DFT results

compound, space group, case, method, result, experiment
monoclinic Fe-Pt-Ni compound Fe3Pt2Ni5, "C2/m, monoclinic", ε_biax = +3% in the (001) plane, PBE, a-axis length 8.787 Å; b 2.712 Å; lattice constant c 10.68 Å; ρ_calc 11.25 g cm⁻³; ⟨d_NN⟩ 2.518 Å; shortest center-to-vertex distance in the Fe coordination polyhedron 2.435 Å, -
MgSc4CdAl2, R-3m, -, LDA, a-axis length 4.790 Å; lattice constant c 23.51 Å; ρ_calc 3.951 g cm⁻³; ⟨d_NN⟩ 2.915 Å; shortest center-to-vertex distance in the Cd coordination polyhedron 2.908 Å; longest Cd bond length in the first coordination shell 2.926 Å, -
tetragonal Ag-Sn compound AgSn2, "I4/mmm, tetragonal", -, PBEsol, a-axis length 3.223 Å; lattice constant c 13.24 Å; ρ_calc 8.338 g cm⁻³; ⟨d_NN⟩ 3.016 Å, -
β-Si3N4, -, ε_biax = +2.4% in the (0001) plane, PBEsol, a-axis length 7.810 Å; lattice constant c 2.885 Å; ρ_calc 3.057 g cm⁻³; ⟨d_NN⟩ 1.754 Å; shortest center-to-vertex distance in the N coordination polyhedron 1.752 Å; longest N bond length in the first coordination shell 1.771 Å, "unstrained Si3N4 (P63/m): a = 7.601, c = 2.906 Å (200 K, diffraction); unstrained Si3N4 (β, P63/m): density = 3.1 g/cm³ (ceramic, hot-pressed)"
HfTiN2, P4/mmm, -, PBEsol, a-axis length 3.094 Å; lattice constant c 4.366 Å; ρ_calc 10.11 g cm⁻³; ⟨d_NN⟩ 2.183 Å; shortest center-to-vertex distance in the N coordination polyhedron 2.183 Å; longest N bond length in the first coordination shell 2.188 Å, -
orthorhombic La-Co compound La2Co3, "Cmce, orthorhombic", -, PBE, a-axis length 4.768 Å; b 10.31 Å; lattice constant c 7.807 Å; ρ_calc 7.868 g cm⁻³; ⟨d_NN⟩ 2.617 Å; shortest center-to-vertex distance in the Co coordination polyhedron 2.384 Å, "a = 4.853, b = 10.35, c = 7.801 Å (on the paper's own axes)"
rhombohedral Sc2PbSnO6 (scandium lead tin oxide), "R3, rhombohedral", -, PBE, a-axis length 5.596 Å; lattice constant c 14.90 Å; ρ_calc 6.310 g cm⁻³; ⟨d_NN⟩ 2.118 Å, -
orthorhombic PVO4, "Cmmm, orthorhombic", ε_biax = +2.4% in the (001) plane, PBEsol, a-axis length 6.312 Å; b 6.414 Å; lattice constant c 2.623 Å; ρ_calc 4.564 g cm⁻³; ⟨d_NN⟩ 1.757 Å; shortest center-to-vertex distance in the O coordination polyhedron 1.697 Å, -
orthorhombic LaPb2NbO6 (lanthanum lead niobium oxide), "Amm2, orthorhombic", ε_biax = +1.5% in the (001) plane, PBE, a-axis length 8.166 Å; b 6.674 Å; lattice constant c 6.917 Å; ρ_calc 6.540 g cm⁻³; ⟨d_NN⟩ 2.090 Å; shortest center-to-vertex distance in the O coordination polyhedron 1.821 Å, -
monoclinic ordered Sn0.5Ge0.5S0.25Se0.75, "Pm, monoclinic", ε_biax = -1% in the (001) plane, r2SCAN+rVV10, a-axis length 4.526 Å; b 3.874 Å; lattice constant c 11.22 Å; ρ_calc 5.502 g cm⁻³; ⟨d_NN⟩ 2.577 Å; shortest center-to-vertex distance in the Se coordination polyhedron 2.572 Å, -
cubic Sc-Hf-Fe compound ScHfFe4, "F-43m, cubic", -, PBEsol, a-axis length 6.857 Å; ρ_calc 9.206 g cm⁻³; ⟨d_NN⟩ 2.563 Å, -
hexagonal SbNbS4, "P-6m2, hexagonal", -, PBE+D3(BJ), a-axis length 3.414 Å; lattice constant c 11.95 Å; ρ_calc 4.718 g cm⁻³; ⟨d_NN⟩ 2.558 Å, -